First-principles data

Task: estimate the PBE+D3(BJ) result for trigonal Pd3Se5Te (P3m1).
Answer: E_f -0.30 eV per atom

Task: estimate the DFT-PBE result for SrFBr (P63/mmc).
Answer: volume 23.7 Å³/atom

Task: estimate the AM05 result for rhombohedral AlO3V (R32) (+1.5% biaxial strain in the (0001) plane).
Answer: spin polarization ratio near the Fermi energy 99.96 % and maximum site-projected spin moment 1.830 μ_B

Task: estimate the WC result for tetragonal Ge3Hf2O9Zr (P4/mmm).
Answer: calculated bandgap energy 1.40 eV

Q: What does SevenNet-0 (machine-learned potential) give for orthorhombic HfO6Sc2Sr (Imm2)?
A: The min. optical phonon freq. at Γ (imag. as negative) is -97.82 cm⁻¹.

Q: What does DFT-PBE give for rhombohedral CoNiSi4 (R-3m) (-0.8% uniaxial strain along [0001])?
A: The lattice parameter along the a axis is 3.811 Å, the length of lattice vector c is 37.11 Å, the density is 4.910 g/cc, the average nearest-neighbor distance is 2.296 Å, the smallest first-neighbour distance of cobalt is 2.256 Å and the maximum first-shell Co–neighbour separation r_max is 2.341 Å.

Task: estimate the DFT-r2SCAN result for Ba2CaHf3O9 (Cmmm) (remark: doubtful).
Answer: hole effective mass m_h* harmonically averaged over directions 1.297 m_e

Task: estimate the PET-OMat-S+D3(BJ) (machine-learned potential) result for pyrite-type MgTe2 (Pa-3).
Answer: min. optical phonon freq. at Γ (imag. as negative) 58.59 cm⁻¹

Task: estimate the DFT-PBE result for orthorhombic CuNi (Cmmm).
Answer: volume 11.4 Å³/atom

Q: What does DFT (LDA) give for Mn3PtN (R-3m) (+3% biaxial strain in the (10-10) plane)?
A: The net magnetic moment μ is 0.00 Bohr magnetons per atom.

Measurements on CrN (orthorhombic antiferromagnetic, Pnma) find an ordered moment of 2.36 μB (for Cr, neutron diffraction).
Q: What does TPSS give for tetragonal CrN (I4/mmm)?
A: The maximum site-projected spin moment is 2.180 μ_B.

As measured, KNbO3 (P4mm) has a volume of 12.98 Å³/atom (diffraction).
Q: What does r2SCAN+rVV10 give for cubic perovskite KNbO3?
A: The volume is 12.7 Å³/atom.

Task: estimate the DFT (LDA) result for Sn2Si3 (Imm2) (-1% biaxial strain in the (100) plane).
Answer: electronic DOS in a window of about ±0.2 eV centered on the Fermi energy 0.041 states/eV per atom, E(ε) − E(0) 2.187 meV/atom and mean biaxial stress (tension positive) -1.479 GPa

Q: What does DFT-PBEsol give for rhombohedral Co8Nb2TaTi (R3m) (+3% biaxial strain in the (0001) plane)?
A: The electronic DOS in a window of about ±0.4 eV centered on the Fermi energy is 1.542 states/eV per atom, the E(ε) − E(0) is 31.24 meV/atom and the mean biaxial stress (tension positive) is 13.25 GPa.

Q: What does optB88-vdW give for trigonal AlInN2 (P3m1)?
A: The c33 is 323.7 GPa, the c44 is 61.88 GPa, the Poisson's ratio from the Hill-averaged bulk and shear moduli is 0.285, the empirical Vickers hardness estimate is 11.37 GPa, the polycrystalline P-wave velocity is 6.881 km/s and the v_t (polycrystal) is 3.775 km/s.

Q: What does WC give for CSi2O6 (C2)?
A: The hole effective mass m_h* harmonically averaged over directions is 2.638 m_e.

Task: estimate the PBE0 result for GaAl2Sb3 (I-4m2) (+1% uniaxial strain along [001]).
Answer: calculated bandgap energy 2.12 eV

Task: estimate the DFT (LDA) result for Sc3AlB2N6 (Cm) (on the lattice of Ga3AlB2N6).
Answer: electron effective mass 1.45 m_e

Q: What does HSE06@PBE give for rhombohedral Ge3N8Si3 (R-3m)?
A: The calculated minimum direct band gap is 2.941 eV.

Task: estimate the DFT-PBEsol result for monoclinic Fe2Mn (C2/m) (-1.2% uniaxial strain along [001]).
Answer: maximum first-shell Mn–neighbour separation r_max 2.468 Å and mean lateral strain ε_lat 0.237 %

Task: estimate the PBE+U result for orthorhombic Cr3La2Na2O10 (Immm).
Answer: lattice parameter along the a axis 3.794 Å, b-axis length 3.857 Å and length of lattice vector c 28.07 Å

Q: What does DFT (LDA) give for rhombohedral Cu3FeSi4 (R3) (at 7.5 GPa)?
A: The electronic DOS in a window of about ±0.2 eV centered on the Fermi energy is 0.418 states/eV per atom.

As measured, BiBr0.5I0.5 (alloy, C2/m) has a band gap of 0.1 eV (77 K, laser ARPES on cleaved).
Q: What does PBE+D3 give for monoclinic Bi2BrI (Cm) (+1.5% shear strain between [100] and [010])?
A: The calculated bandgap energy is 0.34 eV.

Q: What does DFT-r2SCAN give for tetragonal AsBaFZn (P4/nmm)?
A: The volume is 21.4 Å³/atom.

Task: estimate the HSEsol result for GeSnO3 (Amm2).
Answer: calculated bandgap energy 2.05 eV

Q: What does DFT-PBE give for trigonal Bi2O3 (P-3m1)?
A: The min. optical phonon freq. at Γ (imag. as negative) is -31.97 cm⁻¹.

Task: estimate the rVV10 result for trigonal Ge2Te5V2 (P-3m1) (-0.5% biaxial strain in the (0001) plane).
Answer: lattice parameter along the a axis 4.103 Å, length of lattice vector c 16.69 Å, density 6.041 g/cc, average nearest-neighbor distance 2.864 Å, smallest first-neighbour distance of germanium 2.982 Å and maximum first-shell Ge–neighbour separation r_max 3.016 Å

In experiments on In8IrLa2 (P4/mmm), a = 4.703, c = 12.36 Å (powder X-ray diffraction of In-flux-grown crystals).
Q: What does DFT-r2SCAN give for tetragonal In8IrLa2 (P4/mmm)?
A: The lattice parameter along the a axis is 4.732 Å, the length of lattice vector c is 12.43 Å, the density is 8.286 g/cc and the average nearest-neighbor distance is 3.080 Å.

Q: What does DFT-PBEsol give for monoclinic Hg2Te3Zn (C2) (+1% biaxial strain in the (100) plane)?
A: The maximum first-shell Te–neighbour separation r_max is 3.107 Å and the (100) out-of-plane strain is -0.834 %.

Q: What does PET-OMat-S (machine-learned potential) give for monoclinic O5SnW (Pm)?
A: The min. optical phonon freq. at Γ (imag. as negative) is 51.18 cm⁻¹.

Task: estimate the revTPSS result for trigonal Ni2SSe (P3m1).
Answer: E_f -0.10 eV per atom

Q: What does DFT-PBEsol give for rhombohedral GeSb2Te4 (R-3m) (+0.5% biaxial strain in the (10-10) plane)?
A: The (10-10) out-of-plane strain is -0.654 %.